Calculated properties

* orthorhombic MgCd2Se2Te in No. 36: r²SCAN volume per atom 30.0 A^3/atom
* tetragonal Ru4NiAl5 in No. 123: GGA-PBEsol volume per atom 12.9 A^3/atom
* monoclinic VTe4 in No. 15: r2SCAN+D3(BJ) volume per atom 31.4 A^3/atom
* hexagonal Sc3Y2GaN6 in No. 187: PET-MAD-S 1.6+D3(BJ) (machine-learned potential) volume per atom 14.2 A^3/atom
* HgAs2O6 in P-31m: WC volume per atom 11.6 A^3/atom; vs experiment: volume 11.28 Å³/atom (293 K, diffraction)
* SrZnSbH in P3m1: r²SCAN volume per atom 21.5 A^3/atom
* trigonal TaV3Ga2C2 in No. 156: r2SCAN+SOC volume per atom 12.4 A^3/atom
* BaSr2Mg in Fm-3m: HSE volume per atom 46.1 A^3/atom
* trigonal Be2HgZnSe4 in No. 156: PET-OMat-S+D3(BJ) (machine-learned potential) volume per atom 21.0 A^3/atom
* tetragonal Hf3NbCN3 in No. 123: GGA-PBEsol volume per atom 11.3 A^3/atom
* YScPt4Zn6 in Immm: HSE volume per atom 16.8 A^3/atom
* monoclinic ZnCdAt4 in No. 10: HSE06+D3 volume per atom 37.6 A^3/atom
* Cd4S2SeTe in Amm2: HSE volume per atom 28.7 A^3/atom
* trigonal Ga4N3As in No. 156: r²SCAN volume per atom 13.8 A^3/atom
* SrAuPtSi2 in I-4m2: TM volume per atom 18.7 A^3/atom
* tetragonal ScInN2 in No. 141, under biaxial strain of +1.5% in the (001) plane: GGA-PBEsol volume per atom 12.1 A^3/atom
* Ba2AlO3Br in P4/nmm: r2SCAN+D3(BJ) volume per atom 18.1 A^3/atom
* tetragonal WCo2Ga in No. 123: GGA-PBEsol volume per atom 12.0 A^3/atom
* orthorhombic Ti3Si in No. 63: optB88-vdW volume per atom 15.5 A^3/atom
* tetragonal Li2ZnSiTe4 in No. 121: r²SCAN volume per atom 28.9 A^3/atom
* monoclinic InGaBP3 in No. 8: GGA-PBEsol volume per atom 18.3 A^3/atom
* hexagonal MgZnSi in No. 189: DFT-LDA volume per atom 15.9 A^3/atom
* orthorhombic Zr2Co2Au in No. 71: r²SCAN volume per atom 16.5 A^3/atom
* orthorhombic TaMoGe2Si2 in No. 38: HSE volume per atom 14.6 A^3/atom